DFT results

- tetragonal TiIrRuGe (I-4m2): AM05 (remark: doubtful: it includes the strain energy of another functional's geometry) E_form -0.6 eV/atom
- orthorhombic Ca3GeF2 (Cmcm): PBEsol E_form -2.2 eV/atom
- tetragonal In4GaP4As (I-4m2): GFN1-xTB (tight binding) lowest ω_opt(Γ) (< 0 if imaginary) 30.17 1/cm
- triclinic InGaSb2O8 (P-1): SCAN (remark: doubtful: it includes the strain energy of another functional's geometry) E_form -1.8 eV/atom
- monoclinic HfO2, biaxial ε_∥ = -1%, (010) plane: DD-PBE0 calculated smallest direct gap 6.106 eV [expt.: unstrained HfO2 (monoclinic, P21/c): smallest direct gap = 5.61 eV (powder, 300 K, diffuse reflectance)]
- zinc-blende InP (F-43m): PBE0-1/3 calculated smallest direct gap 2.528 eV [expt.: band gap = 1.34 eV (zincblende, 300 K)]
- orthorhombic HfTi2PtAu2Al3 (Amm2): HSE06 E_form -0.8 eV/atom
- rhombohedral H3SBr (R3m), [1-100] axis strained uniaxially by +1.5%: r2SCAN+D3(BJ) (remark: doubtful: it relaxed to a cell whose proportions differ from the given one's by over 8%) volume 15 Å^3/atom
- triclinic TaV2Ru3Co3Pt3 (P-1): r2SCAN+rVV10 E_form -0.3 eV/atom
- trigonal Sc3Te2Se (P-3m1): r2SCAN density of states within about 0.2 eV of the Fermi energy 0.757 states/eV per atom
- orthorhombic TiIr (Cmmm): PBEsol density of states within about 0.2 eV of the Fermi energy 0.770 states/eV per atom, avg. Fermi velocity v_F 3.732 10⁵ m/s, modulus of rigidity (Hill average) 80.41 GPa, Young's modulus (Voigt–Reuss–Hill average) 217.5 GPa, Poisson's ratio from the Hill-averaged bulk and shear moduli 0.353, polycrystalline longitudinal sound velocity 5.083 km/s
- Mg4ZnO5 (I4/mmm), +2.4% biaxial strain in the (001) plane: HSE06 calculated smallest direct gap 5.260 eV